Calculated properties

Ti$_8$BiO$_7$ in No. 65, -1.2% biaxial strain in the (001) plane | DFT-PBE | cell length a: 7.759 Å | cell length b: 16.72 Å | c: 3.054 Å | mass per unit volume: 5.902 g cm⁻³ | average distance from each atom to its closest neighbor: 2.063 Å | shortest Ti nearest-neighbour distance: 1.967 Å
Mg$_2$CdZnO$_4$ in No. 12 | PBE+D3(BJ) (remark: doubtful: it includes the strain energy of another functional's geometry) | energy relative to the R$\bar{3}$m ordering: 14.37 meV atom⁻¹
aluminium thiophosphate in No. 23 | rev-vdW-DF2 (remark: without LO-TO splitting) | highest-frequency Γ mode without LO–TO splitting: 564 1/cm
CdSc2SnO6 in P-6m2, on the lattice of CdIn2SnO6 | DFT (r2SCAN) | average distance from each atom to its closest neighbor: 2.059 Å | Sc-site bond length averaged over the 6 nearest neighbours: 2.265 Å
ZrCrN$_2$ in No. 123 | PW91 (remark: doubtful: it includes the strain energy of another functional's geometry) | formation energy: -1.07 eV per atom
Nb2O5 in Cmmm | DFT-PBE (remark: doubtful: it includes the strain energy of another functional's geometry) | formation energy: -2.67 eV per atom; vs experimental value: Nb2O5 (α, P2/m): formation enthalpy = -1902 kJ/mol (298 K)
PbCdSe2 in R-3m | DFT (r2SCAN) | hole effective mass m$_h$* harmonically averaged over directions: 0.404 mₑ
MoTiTe$_4$ in No. 123, +1.5% biaxial strain in the (001) plane | DFT (r2SCAN) | average DOS within approximately ±0.2 eV of the Fermi level: 0.507 states/eV per atom | spin polarisation of the electronic states near the Fermi level: 35.37 % | largest local spin magnetic moment μ$_{spin}$: 1.883 μB
Zn$_2$SnSiO$_6$ in No. 146, +3% biaxial strain in the (11-20) plane | HSE06@PBE | calculated VBM–CBM gap: 3.53 eV
SiSn in No. 51 | PBE0 | calculated VBM–CBM gap: 0.33 eV
Mg$_2$SnGeO$_6$ in No. 146 | MACE-MPA-0 (machine-learned potential) | elastic stiffness constant C$_{44}$: 69.05 GPa | VRH Poisson's ratio: 0.272 | longitudinal wave speed c$_L$ in a polycrystal: 7.093 km s⁻¹ | transverse elastic wave velocity in the polycrystal: 3.968 km s⁻¹ | Debye temperature Θ$_D$ from the average sound velocity: 593.1 K
HfMo in No. 65 | MACE-MPA-0 (machine-learned potential) | softest optical mode frequency at q = 0 (negative if unstable): 114.4 1/cm
rock-salt TiN in Fm-3m, +2% uniaxial strain along [001], other dimensions held | MEAM (force field) | elastic strain energy: 7.068 meV atom⁻¹ | applied uniaxial stress (σ > 0 for tension): 11.50 GPa
CuAlTi$_2$O$_6$ in No. 146 | AM05+U (remark: doubtful) | hole effective mass m$_h$* harmonically averaged over directions: 3.450 mₑ
SrAuAs in No. 194, +1.5% biaxial strain in the (10-10) plane | DFT-PBE | V/N: 26.0 Å3/atom
TiSiC$_2$ in No. 160, on the lattice of ZrSiC2 | DFT (r2SCAN) | hole effective mass m$_h$* harmonically averaged over directions: 0.627 mₑ
zinc monoxide in No. 166, on the lattice of NiO | DFT-PBE | ω$_{max}$(Γ) of the simulation cell: 566.5 1/cm
monostrontium ruthenate in No. 140 | DFT-PBEsol (remark: doubtful) | V/N: 12.1 Å3/atom; vs experimental value: SrRuO3 (Pnma): volume = 12.08 Å³/atom (diffraction)
Ga$_2$AlBAs$_4$ in No. 6, at 6 GPa | PET-OMat-S (machine-learned potential) | V/N: 19.6 Å3/atom
AlIn$_4$GaTe$_3$Se$_3$, two-dimensional (2D) nanosheet, +1.5% biaxial strain in its plane | DFT-PBE (remark: doubtful) | E$_{vac}$ − E$_{CBM}$: 4.16 eV
WMoS$_2$Se$_2$ in No. 187, +2% uniaxial strain along [1-100] | r2SCAN+rVV10 | V/N: 19.6 Å3/atom
TiVO$_4$ in No. 65, on the lattice of HfVO4 | BLYP | average DOS within approximately ±0.2 eV of the Fermi level: 0.631 states/eV per atom | spin polarisation of the electronic states near the Fermi level: 100 % | largest local spin magnetic moment μ$_{spin}$: 1.067 μB
Sr2ZrRuO6 in I4/m, +2% biaxial strain in the (001) plane | DFT-PBEsol | V/N: 13.2 Å3/atom
HfSeS in No. 164, +3% biaxial strain in the (0001) plane | PET-MAD-S 1.6+D3(BJ) (machine-learned potential) | V/N: 24.7 Å3/atom